HSE06+D3(BJ) run on SbSe2 in C2/m (remark: doubtful: it includes the strain energy of another functional's geometry) finished: heat of formation = -0.22 eV/atom
PBEsol run on L12 niobium trialuminide finished: heat of formation = -0.27 eV/atom [experiment: NbAl3 (I4/mmm): formation enthalpy = -28.4 kcal/mol (298 K)]
HSE06 run on Zr4FeIr3 in I4/mmm finished: heat of formation = -0.77 eV/atom
MACE-MPA-0 (machine-learned potential) run on VPd3 in P6_3/mmc finished: heat of formation = -0.23 eV/atom
SevenNet-l3i5 (machine-learned potential) run on KScBi2O6 in R3, R3-ordered, unlike-pair fraction 50% finished: heat of formation = -1.73 eV/atom
PBEsol run on ordered In0.5Al0.5S in Cm finished: heat of formation = -0.79 eV/atom
PBEsol run on Ga5AlN3As3 in Cm finished: heat of formation = -0.29 eV/atom
LDA run on Hf5Pd2 in I4/mmm (remark: doubtful: it includes the strain energy of another functional's geometry) finished: heat of formation = -0.30 eV/atom
RPA@r2SCAN run on Ta2Al in I4/mmm finished: heat of formation = -0.13 eV/atom [experiment: Ta2Al (P42/mnm): formation enthalpy = -34.2 kJ/mol (298 K, Knudsen effusion mass spectrometry)]
PBEsol run on Cs2US4 in I4/mmm finished: heat of formation = -1.33 eV/atom
rMS-RPBEl run on Ti3Pt in Pm-3m finished: heat of formation = -0.54 eV/atom
PET-OMat-S (machine-learned potential) run on VCo2Ga in Pm-3m finished: heat of formation = -0.26 eV/atom [experiment: VCo2Ga (Fm-3m): formation enthalpy = -113.6 kJ/mol (powder, 298 K, high-temperature direct synthesis calorimetry)]